Calculated properties

zinc-blende boron phosphide in F-43m; PET-MAD-S 1.6 (machine-learned potential); volume: 11.7 Å³/atom; vs lab value: volume 11.68 Å³/atom (diffraction)